DFT results

When CuNi<sub>4</sub>Pt<sub>3</sub> (I4/mmm) (at 10 gigapascals) is calculated with PET-OMat-S (machine-learned potential), the volume is 12.3 Å³/atom.
In the lab, PdSe2 (Pbca) shows a volume of 21.20 Å³/atom (diffraction). When 1T-PdSe2 (P-3m1) is calculated with rVV10, the volume is 21.0 Å³/atom.
We ran PET-OMat-S (machine-learned potential) on Mo<sub>4</sub>NbAl<sub>3</sub> (P4/mmm) and found that its volume is 15.9 Å³/atom.
We ran TM on Sn<sub>5</sub>TeSe<sub>4</sub> (C2/m) (at 3 gigapascals) and found that its volume is 25.9 Å³/atom.
When AuCdTi<sub>4</sub> (Pmmn) is calculated with MACE-MPA-0 (machine-learned potential), the volume is 17.6 Å³/atom.
When WAs2 (Pa-3) is calculated with PET-MAD-S 1.6 (machine-learned potential), the volume is 19.9 Å³/atom.
We ran hybrid DFT (HSE06) on Ba<sub>3</sub>SiO (Imma) and found that its volume is 30.7 Å³/atom.
When Zn4Cd6SeSTe8 (P1) (+0.5% biaxial strain in the (001) plane) is calculated with MACE-MPA-0 (machine-learned potential), the volume is 32.1 Å³/atom.
Measurements on HCl (Cmc21) at ambient pressure find a volume of 19.77 Å³/atom (diffraction). We ran HSE06+D3 on HCl (Pnma) (at 6 gigapascals) and found that its volume is 13.8 Å³/atom.
When AuP<sub>3</sub>O<sub>8</sub> (C2/m) is calculated with AM05, the volume is 13.5 Å³/atom.
We ran rVV10 on Al<sub>2</sub>Ir<sub>2</sub>FeMnTi<sub>2</sub> (P-4m2) and found that its volume is 13.7 Å³/atom.
We ran DFT (r2SCAN) on Mg<sub>2</sub>NCl (R-3m) and found that its volume is 13.9 Å³/atom.
When LaB<sub>4</sub>C<sub>4</sub> (P-6m2) (-1.2% biaxial strain parallel to (0001)) is calculated with PET-MAD-S 1.6 (machine-learned potential), the volume is 12.6 Å³/atom.
We ran MACE-MPA-0 (machine-learned potential) on In2Ga2BAs5 (Cm) (-1% uniaxial strain along [100]) and found that its volume is 23.7 Å³/atom.
We ran SevenNet-l3i5 (machine-learned potential) on NiFe<sub>3</sub>Si<sub>4</sub> (R3) (at 5 gigapascals) and found that its volume is 10.9 Å³/atom.
When SrAs2Se3S (P1) (P1 order with 41% unlike pairs) is calculated with DFT (r2SCAN), the volume is 29.1 Å³/atom.